DFT results

With r2SCAN meta-GGA, we obtain for Mn3Pt7 (space group #12) a shear modulus of elasticity of 85 GPa and a modulus of elasticity in tension of 224 GPa. Calculations on ScGa(BO3)2 (space group #148) with r2SCAN meta-GGA yield a shear modulus of elasticity of 100 GPa and a modulus of elasticity in tension of 257 GPa. With r2SCAN+rVV10, we obtain for ordered MgTe0.8Se0.2 (space group #156) a shear modulus of elasticity of 13 GPa and a modulus of elasticity in tension of 36 GPa. With r2SCAN+U, we obtain for Mn2SiO4 (space group Pnma) a shear modulus of elasticity of 53 GPa and a modulus of elasticity in tension of 140 GPa. As measured, it has a shear modulus of 53.1 GPa (single crystal, 295 K, Brillouin spectroscopy). Calculations on spiroffite (Mn2Te3O8) with r2SCAN+U yield a shear modulus of elasticity of 25 GPa and a modulus of elasticity in tension of 62 GPa. Calculations on γ2-Mn5Al8 (space group R3m) with r2SCAN meta-GGA yield a shear modulus of elasticity of 62 GPa and a modulus of elasticity in tension of 150 GPa. With r2SCAN meta-GGA, we obtain for AlTi2V2N3 (space group #194) a shear modulus of elasticity of 153 GPa and a modulus of elasticity in tension of 370 GPa. Calculations on MnFeSn4 (space group #97) with r2SCAN meta-GGA yield a shear modulus of elasticity of 51 GPa and a modulus of elasticity in tension of 122 GPa.